Calculated properties

baddeleyite-type NbON by HSE06 -> calculated band gap 2.76 eV; vs observed: NbON (P21/c): optical gap 2.1 eV (at an unstated temperature, on a film)
monoclinic Ba2Fe2O5 (C2) by r2SCAN -> largest atomic magnetic moment 3.43 Bohr magnetons, J_s 0.00 T, ferromagnetic stabilization energy relative to the lowest competing magnetic order -331 meV per magnetic atom; vs observed: BaFeO2.5 (monoclinic vacancy-ordered perovskite, P21/c): ordered moment 3.8 μB (for Fe, 300 K, neutron powder diffraction)
monoclinic Li3ScTiS5 (Cm) by HSE06 -> calculated minimum direct band gap 1.41 eV
orthorhombic As2O3 (Fdd2) by DD-r²SCANH with spin-orbit coupling -> DD-r²SCANH direct–fundamental gap difference E_g,dir − E_g 0.05 eV
cubic Cr3P (Pm-3n) by PBE -> volume per atom 11.1 Å³ per atom
hexagonal CrN2 (P63/mmc) by r2SCAN -> net magnetic moment μ 0.00 μ_B/atom
L12 HfPt3 (Pm-3m) by PBE -> volume per atom 16.4 Å³ per atom; vs observed: HfPt3 (P63/mmc): volume 15.83 Å³/atom (diffraction)
BaV3S6I2 (P321) by r2SCAN -> ΔH_f -1.27 eV atom⁻¹
trigonal Ti3TaP4 (P3m1) by r2SCAN -> volume per atom 15.6 Å³ per atom
cubic Ca2Sn (Fm-3m), temperature: 300, doping: 20 by scattering in proportion to the density of states in r²SCAN with spin-orbit coupling -> thermoelectric power for 10²⁰ electrons/cm³ at 300 K assuming a relaxation time inversely proportional to the density of states -75 uV/K, thermopower at p = 10²⁰ cm⁻³ and T = 300 K with a scattering rate proportional to the density of states 192 uV/K
CsCl-type TlBr by r2SCAN -> ΔH_f -0.97 eV atom⁻¹; vs observed: formation enthalpy -41.2 kcal/mol (298 K)
Ca(ClO4)2 (Fddd), compare: mixture by LDA -> V_LDA 11.05 Å³ per atom, LDA-calculated formation enthalpy ΔH_f at 0 K -0.953 eV atom⁻¹; vs observed: Ca(ClO4)2 (Pbca): formation enthalpy -176.09 kcal/mol (298 K); Ca(ClO4)2 (Pbca): volume 13.46 Å³/atom (295 K, diffraction)
monoclinic CuMnF4 (P2/c) by a learned potential, on a structure that the potential relaxed and DFT didn't -> mean atomic volume of the structure optimised with a machine-learned potential and not with DFT 13.38 Å³ per atom, MLIP formation energy (MLIP-relaxed structure, no DFT relaxation) -2.364 eV atom⁻¹, machine-learned force field energy above the hull of competing phases (MLFF-optimised geometry, not optimised by DFT) 56 meV/atom
tetragonal HgCd2F6 (I4/mmm) by HSE06 -> calculated band gap 3.98 eV
monoclinic ClF (P21/c) by r²SCAN+rVV10 -> net magnetic moment μ 0.00 μ_B/atom
orthorhombic Ca13Pt2Ag3 (Immm) by a learned potential, which relaxed it where DFT didn't -> MLFF-relaxed volume 31.40 Å³ per atom, formation energy from geometry optimization with a machine learning interatomic potential alone -0.279 eV atom⁻¹, energy above hull after MLIP-only relaxation 52 meV/atom